Calculated properties

* GaPtPd$_5$La$_2$ (space group Cm): DFT-PBEsol computed band gap 0.00 eV
* Y$_6$Sb$_2$As$_3$Te (space group P-1), Sb$_{\mathrm{As}}^{0}$ (site 1 of 2), pure-element reservoirs, 36-atom supercell: BEEF-vdW (remark: doubtful: it includes the strain energy of another functional's geometry) ΔE$_f$ 1.05 eV
* Ir$_5$VSc$_2$B$_2$ (space group P4/mbm): DFT-PBEsol N(E) within ~0.4 eV of E$_F$ 0.546 states/eV per atom, spin polarization near the Fermi level 21.16 %, largest local spin magnetic moment μ$_{spin}$ 0.551 μB
* VCaB$_4$ (space group P6/mmm): PET-MAD-S 1.6 (machine-learned potential) cell volume per atom 9.7 A^3/atom
* NbPt (space group Pmma), (100) surface, 4.6 Å film: GAM WF 4.53 eV
* Nb$_4$Ba$_5$O$_{15}$ (space group P-3m1), Sb$_{\mathrm{Nb}}$ (3-fold site), substitution level 1/4: N12-SX computed max. energy gap near E$_F$ 3.916 eV, computed HOMO-LUMO gap 3.916 eV [measured: undoped Nb4Ba5O15 (P-3m1): band gap 3.91 eV (powder, diffuse reflectance onset)]
* Au$_5$Pd$_5$Sr$_2$ (space group Pmmm), Na$_{\mathrm{Sr}}$ (next to 6 Au and 12 Pd), substitution level 1/4: WC N(E) within ~0.4 eV of E$_F$ 0.516 states/eV per atom
* Ca3MgPd8 (space group P1), neutral Ca vacancy (next to 4 Ca and 12 Pd), 36-atom cell, from the pure elements: DFT-r2SCAN ΔE$_f$ 2.33 eV